Computed values

Experiment gives unstrained FeCO3 (R-3c) a volume of 9.75 Å³/atom (diffraction). Within DFT (PBE), siderite (ferrous carbonate) [R-3c, No. 167] ((0001) biaxial strain, ε = -0.8%) is found to have a cell volume per atom of 9.7 A^3/atom.
L11 NiCu [R-3m] (-1.2% biaxial strain in the (0001) plane) was studied in EAM (force field), where its cell volume per atom equals 11.1 A^3/atom.
Within DFT (PBEsol), GeSi2O6 [C2, No. 5] ((001) biaxial strain, ε = -4.5%) is found to have a cell volume per atom of 12.1 A^3/atom.
Within PET-OMat-S (machine-learned potential), Mg3Cd4SeTe6 [Cm] (-2% biaxial strain in the (001) plane) is found to have a cell volume per atom of 33.9 A^3/atom.
Within DFT-LDA, silicon ditelluride [P-3m1, No. 164] is found to have a cell volume per atom of 26.2 A^3/atom.
Within PBE+U, ZnEuP [P63/mmc, No. 194] is found to have a cell volume per atom of 22.0 A^3/atom.
Within DFT (PBE), Zn3PSb [Pmm2, No. 25] is found to have a cell volume per atom of 21.9 A^3/atom.
NbWTi2O8 [Immm] was studied in DFT (PBE), where its cell volume per atom equals 11.2 A^3/atom.
As measured, HfSi2 (Cmcm) has a volume of 16.23 Å³/atom (diffraction). Within MACE-MPA-0 (machine-learned potential), HfSi2 [Fm-3m] is found to have a cell volume per atom of 20.3 A^3/atom.
Within Tersoff (force field), GeSi5 [Pmma, No. 51] (under 3 GPa) is found to have a cell volume per atom of 19.8 A^3/atom.
Within DFT (PBE), Zn3SeTe2 [P-3m1, No. 164] is found to have a cell volume per atom of 22.5 A^3/atom.
Experimentally, Cd2SnO4 (Pbam) has a volume of 12.51 Å³/atom (diffraction). Cd2SnO4 [Fd-3m] was studied in DFT (PBE), where its cell volume per atom equals 14.4 A^3/atom.
Ga3P2Sb [Imm2] was studied in DFT (PBE), where its cell volume per atom equals 23.6 A^3/atom.
VNbC [P3m1, No. 156] ((11-20) biaxial strain, ε = +3%) was studied in vdW-DF-cx, where its cell volume per atom equals 12.9 A^3/atom.
Within PET-OMat-S (machine-learned potential), ordered Si0.5Ge2.5Sb4 [Pm, No. 6] is found to have a cell volume per atom of 31.8 A^3/atom.
chalcopyrite zinc tin phosphide (uniaxially strained by +1.5% along [001]) was studied in DFT (PBEsol), where its cell volume per atom equals 22.4 A^3/atom.
NiPtGeSi [Pm, No. 6] ((010) biaxial strain, ε = +1%) was studied in PET-OMat-S (machine-learned potential), where its cell volume per atom equals 14.6 A^3/atom.
Within DFT (PBEsol), Sr2NbZrO6 [P4/mmm] (at 15 GPa) is found to have a cell volume per atom of 12.5 A^3/atom.
In6ZnSiN8 [P3m1, No. 156] was studied in DFT (PBE), where its cell volume per atom equals 14.5 A^3/atom.
Experimentally, PbTiO3 (P4mm) has a volume of 12.63 Å³/atom (diffraction). Within DFT (PBE), lead titanium oxide [Amm2, No. 38] is found to have a cell volume per atom of 13.1 A^3/atom.
Within DFT (PBEsol), ZrMgSb2 [R-3m, No. 166] is found to have a cell volume per atom of 24.8 A^3/atom.
Within PET-OMat-S+D3(BJ) (machine-learned potential), ordered Na0.5Li0.5CuSe [Immm, No. 71] ((001) biaxial strain, ε = -1%) is found to have a cell volume per atom of 23.3 A^3/atom.
As measured, unstrained NiCl2 (R-3m) has a volume of 20.31 Å³/atom (diffraction). CdCl2-type nickel dichloride ((0001) biaxial strain, ε = -3%) was studied in vdW-DF-C09, where its cell volume per atom equals 18.0 A^3/atom.
Within SevenNet-l3i5 (machine-learned potential), AlRuLa2O6 [P4/mmm, No. 123] is found to have a cell volume per atom of 11.9 A^3/atom.
Within PET-OMAD-S (machine-learned potential), HfTaCN [P4/mmm] is found to have a cell volume per atom of 11.2 A^3/atom.
Within DFT (PBE), B20 cobalt monosilicide [P213, No. 198] (under 6 GPa) is found to have a cell volume per atom of 10.6 A^3/atom.
Within PBE+D3(BJ), ordered VW0.5Mo0.5S4 [Pmm2, No. 25] ((010) biaxial strain, ε = +1.5%) is found to have a cell volume per atom of 17.2 A^3/atom.
PtLa2Si6 [Amm2, No. 38] ((001) biaxial strain, ε = -1.6%) was studied in PET-OMat-S (machine-learned potential), where its cell volume per atom equals 20.2 A^3/atom.
GaPb3 [Fm-3m] was studied in DFT (PBE), where its cell volume per atom equals 29.5 A^3/atom.
Within SevenNet-0 (machine-learned potential), Zr2HfPb3O9 [Cmmm, No. 65] is found to have a cell volume per atom of 14.8 A^3/atom.
Within vdW-DF-cx, CoCrO3 [R3c, No. 161] (remark: not the ground state) is found to have a cell volume per atom of 9.0 A^3/atom.
Within DFT-LDA, boron antimonide [Fmm2, No. 42] is found to have a cell volume per atom of 22.0 A^3/atom.